Computed values

[PBE+D3(BJ)] SiGeS2Se2, sheet: density of states within about 0.2 eV of the Fermi level = 0.195 states/eV per atom
[r2SCAN] CoSi2 (cobalt disilicide) [P6/mmm]: density of states within about 0.2 eV of the Fermi level = 0.895 states/eV per atom, spin polarisation near the Fermi level = -61.92 %
[PBE] wurtzite nickel oxide, at the lattice parameters of ZnO: density of states within about 0.2 eV of the Fermi level = 0.864 states/eV per atom, mean Fermi velocity = 1.984 10⁵ m/s, spin polarisation near the Fermi level = -79.67 %, largest spin moment on one atom = 1.546 μB [lab value: NiO (Fm-3m): ordered moment 1.94 μB (for Ni, at 2 K, by neutron diffraction, on a powder)]
[rev-vdW-DF2] YGa3 [Pm-3m]: density of states within about 0.2 eV of the Fermi level = 0.402 states/eV per atom, shear modulus (Hill average) = 39.02 GPa, Young's modulus (Hill average) = 98.64 GPa, elastic constant C11 = 120.2 GPa, elastic constant C12 = 44.33 GPa, elastic constant C44 = 39.75 GPa
[PBE] rock-salt LaTe [Fm-3m]: density of states within about 0.2 eV of the Fermi level = 0.727 states/eV per atom, mean Fermi velocity = 6.130 10⁵ m/s
[rSCAN] Ru3Co4Ni [Amm2], at the lattice parameters of Fe3Co4Ni: density of states within about 0.2 eV of the Fermi level = 0.813 states/eV per atom, spin polarisation near the Fermi level = 4.15 %, largest spin moment on one atom = 1.722 μB
[PBEsol] InPtZn [Imma], -2.4% uniaxial strain along [001]: density of states within about 0.2 eV of the Fermi level = 0.329 states/eV per atom, energy relative to the unstrained cell = 2.468 meV/atom, uniaxial stress, positive in tension = -2.194 GPa
[optB86b-vdW] MoReS2Se2 [P3m1]: density of states within about 0.2 eV of the Fermi level = 0.487 states/eV per atom
[LDA] HfZr4CN4 [Imm2]: density of states within about 0.2 eV of the Fermi level = 0.305 states/eV per atom
[PBE] CuPt-ordered In2AsSb, ε_biax = -0.5% in the (10-10) plane (remark: doubtful): density of states within about 0.2 eV of the Fermi level = 0.028 states/eV per atom
[PBEsol] WMoN2 [P63/mmc], ε_biax = -0.75% in the (0001) plane: density of states within about 0.2 eV of the Fermi level = 0.354 states/eV per atom
[PBE] Cu4InBi [P-6m2], at 4 gigapascals: density of states within about 0.2 eV of the Fermi level = 0.327 states/eV per atom
[revTPSS] Sn4Ge3Si3 [R3m], shear strain of +5.4% between the [11-20] and [0001] directions: density of states within about 0.2 eV of the Fermi level = 0.124 states/eV per atom
[r2SCAN] CoSe (cobalt(II) selenide) [P63/mmc]: density of states within about 0.2 eV of the Fermi level = 0.764 states/eV per atom
[PBE] Ti3Al5 [Pmmm], (001) plane strained biaxially by +3%, remaining dimensions unchanged: density of states within about 0.2 eV of the Fermi level = 0.626 states/eV per atom, energy relative to the unstrained cell = 20.90 meV/atom, mean in-plane stress, positive in tension = 6.720 GPa
[AM05] FePtNi2 [P-6m2]: density of states within about 0.2 eV of the Fermi level = 1.078 states/eV per atom, mean Fermi velocity = 2.919 10⁵ m/s, spin polarisation near the Fermi level = -63.77 %, largest spin moment on one atom = 2.660 μB
[LAK] Mn3Rh3Sn2 [P4mm]: density of states within about 0.2 eV of the Fermi level = 0.425 states/eV per atom, spin polarisation near the Fermi level = -50.24 %, largest spin moment on one atom = 4.040 μB
[PBE] Ni3CuIn2 [P-6m2]: density of states within about 0.2 eV of the Fermi level = 0.521 states/eV per atom
[WC+SOC] C15 HfV2 [Fd-3m]: density of states within about 0.2 eV of the Fermi level = 1.959 states/eV per atom
[PBE] CdPd [Pm-3m]: density of states within about 0.2 eV of the Fermi level = 0.419 states/eV per atom, mean Fermi velocity = 7.681 10⁵ m/s, elastic constant C11 = 106.6 GPa, elastic constant C12 = 113.0 GPa, elastic constant C44 = 64.08 GPa
[GFN1-xTB (tight binding)] TiSSe [P-3m1] (remark: doubtful: it relaxed to a cell whose proportions differ from the given one's by over 8%): density of states within about 0.2 eV of the Fermi level = 0.629 states/eV per atom, elastic constant C11 = 99.27 GPa, elastic constant C12 = 23.51 GPa, elastic constant C13 = 25.88 GPa, elastic constant C33 = 78.36 GPa, elastic constant C44 = 0.01 GPa
[PBE] ZrTaCN [R3m], +1.5% biaxial strain in the (0001) plane: density of states within about 0.2 eV of the Fermi level = 0.318 states/eV per atom, mean Fermi velocity = 7.250 10⁵ m/s, energy relative to the unstrained cell = 8.119 meV/atom, mean in-plane stress, positive in tension = 7.456 GPa
[optB88-vdW] WTaS2Se2 [P-6m2], shear strain of +3.38% between the [11-20] and [0001] directions: density of states within about 0.2 eV of the Fermi level = 0.436 states/eV per atom, energy relative to the unstrained cell = 0.732 meV/atom, shear stress = 0.314 GPa
[PBE+D3(BJ)] α-tin, ε_biax = +1% in the (001) plane: density of states within about 0.2 eV of the Fermi level = 0.070 states/eV per atom, energy relative to the unstrained cell = 1.235 meV/atom, mean in-plane stress, positive in tension = 0.534 GPa
[r2SCAN] Sr2NbTiO6 [P4/mmm]: density of states within about 0.2 eV of the Fermi level = 0.192 states/eV per atom
[PBE] MgFeO2 [R-3m], ε_biax = -0.8% in the (0001) plane: density of states within about 0.2 eV of the Fermi level = 0.404 states/eV per atom, mean Fermi velocity = 2.008 10⁵ m/s, spin polarisation near the Fermi level = -100 %, largest spin moment on one atom = 3.551 μB
[PBE] CaOsO3 [I4/mcm], under uniaxial strain of +1.5% in the [110] direction: density of states within about 0.2 eV of the Fermi level = 0.538 states/eV per atom, energy relative to the unstrained cell = 1.302 meV/atom, uniaxial stress, positive in tension = 2.659 GPa
[optB88-vdW] Y2VN2O2 [P-6m2], at 2.5 gigapascals: density of states within about 0.2 eV of the Fermi level = 0.446 states/eV per atom, spin polarisation near the Fermi level = 83.67 %, largest spin moment on one atom = 0.780 μB
[PW91] PtPdSi2 [Pmc21], +3.6% biaxial strain in the (010) plane: density of states within about 0.2 eV of the Fermi level = 0.251 states/eV per atom
[PBE] Pt2RuNiGe4 [Pm], at 1.5 gigapascals: density of states within about 0.2 eV of the Fermi level = 0.313 states/eV per atom
[PW91] PtNiAgCu5 [Pmm2], under uniaxial strain of -0.75% in the [001] direction: density of states within about 0.2 eV of the Fermi level = 0.467 states/eV per atom
[PW91] CaZrPd4P4 [C2/m], ε_biax = +0.5% in the (100) plane: density of states within about 0.2 eV of the Fermi level = 0.343 states/eV per atom